| Compound | Symmetry | Case | Theory | Remark | Calculated band gap E_g [eV] | expt. |
|---|---|---|---|---|---|---|
| yttrium gallium garnet (Ga5Y3O12) | - | - | an optimally tuned hybrid with spin-orbit coupling | - | 6.24 | optical gap = 5.93 eV (8 K, host exciton peak) |
| BiYO3 | R3c | - | DFT-HSE06 | - | 4.13 | BiYO3 (defective fluorite-type cubic, Fm-3m): smallest direct gap = 3.6 eV (film, spectroscopic ellipsometry and optical transmission) |
| MnZr4P6O24 | R-3 | - | DFT-HSE06 | - | 5.68 | - |
| SnGeO3 | R-3 | - | HSE06+D3 | - | 2.60 | - |
| Pt | - | - | DFT-PBEsol | - | 0.00 | band gap = 0 eV (a metal, no gap) |
| Zn4O9As2 | P2_1/c | start: r²SCAN | GW (G₀W₀@r2SCAN) | - | 4.65 | - |
| Pd4PrSb2 | P4_2/mnm | - | DFT-r2SCAN | 4f levels left out | 0.00 | - |
| Ni6NbZr | P-6m2 | - | DFT-r2SCAN | - | 0.00 | - |